[r²SCAN+U] Li5Ni5Sn2O12 (space group No. 5): cell volume per atom = 9.3 A^3/atom
[r²SCAN+U] NiOsO4 (space group Cmmm): cell volume per atom = 10.5 A^3/atom
[DFT-HSE06] hexagonal zinc metatitanate: cell volume per atom = 10.3 A^3/atom
[DFT-r2SCAN] V3Se4 (space group No. 12): cell volume per atom = 19.4 A^3/atom [observed: volume 18.24 Å³/atom (diffraction)]
[DFT-r2SCAN] Ca3TlN (space group Pm-3m): cell volume per atom = 23.8 A^3/atom
[DFT-r2SCAN] MnFe3Al4 (space group No. 123): cell volume per atom = 13.0 A^3/atom
[r²SCAN+rVV10] Ag2SnTeSe2 (space group No. 36): cell volume per atom = 29.2 A^3/atom
[r²SCANh] Zn5SeS4 (space group No. 119): cell volume per atom = 20.2 A^3/atom
[vdW-DF-cx] ZrAsTe (space group No. 71): cell volume per atom = 22.4 A^3/atom
[DFT-PBEsol] YNiBC (space group No. 129): cell volume per atom = 11.8 A^3/atom
[r²SCAN+rVV10] ZnVAs2S6 (space group No. 5): cell volume per atom = 20.5 A^3/atom
[DFT-r2SCAN] Na3PdIn3O8 (space group R-3m): cell volume per atom = 12.8 A^3/atom
[DFT-r2SCAN] Sr3SbBO3 (space group No. 194): cell volume per atom = 21.1 A^3/atom
[r²SCAN+rVV10] NaCaP (space group No. 216): cell volume per atom = 25.5 A^3/atom
[DFT-HSE06] Hf7SiO16 (space group P1): cell volume per atom = 11.2 A^3/atom
[DFT-r2SCAN] SrPd3Si (space group No. 129): cell volume per atom = 18.9 A^3/atom
[DFT-r2SCAN] cubic SrF2 (space group Fm-3m): cell volume per atom = 16.2 A^3/atom [observed: volume 16.26 Å³/atom (diffraction)]
[r²SCAN+rVV10] V3Te4Se2 (space group No. 12): cell volume per atom = 24.4 A^3/atom
[r²SCAN+U] LiNiP3O9 (space group No. 146): cell volume per atom = 14.2 A^3/atom
[DFT-r2SCAN] YNiH3 (space group No. 63): cell volume per atom = 9.3 A^3/atom
[DFT-r2SCAN] Sm3Au3Bi4 (space group No. 220): cell volume per atom = 26.5 A^3/atom
[HSE06+D3] Hg2PI (space group No. 51): cell volume per atom = 29.9 A^3/atom
[DFT-HSE06] Mg4MnTe4Se (space group I-4): cell volume per atom = 31.9 A^3/atom
[DFT-r2SCAN] SrV2O5 (space group No. 59): cell volume per atom = 13.3 A^3/atom
[DFT-r2SCAN] zinc chloride (ZnCl2) (space group No. 122): cell volume per atom = 25.8 A^3/atom [observed: ZnCl2 (P21/c): volume 25.10 Å³/atom (diffraction)]
[r²SCAN+rVV10] Nb4VS8 (space group No. 194): cell volume per atom = 17.9 A^3/atom
[DFT-r2SCAN] TaMoN (space group No. 129): cell volume per atom = 12.3 A^3/atom [observed: volume 12.34 Å³/atom (diffraction)]
[DFT-r2SCAN] Nb2FeB2 (space group No. 127): cell volume per atom = 11.4 A^3/atom
[DFT-r2SCAN] Y5ZrN6 (space group C2/m): cell volume per atom = 14.1 A^3/atom
[r²SCAN+U] Na2Mn3O7 (space group P-1): cell volume per atom = 11.4 A^3/atom [observed: volume 11.43 Å³/atom (diffraction)]
[DFT-r2SCAN] La3Nb2N6 (space group No. 139): cell volume per atom = 15.2 A^3/atom [observed: volume 15.17 Å³/atom (155 K, diffraction)]
[DFT-r2SCAN] ZrIr2 (space group No. 227): cell volume per atom = 16.8 A^3/atom [observed: volume 16.61 Å³/atom (diffraction)]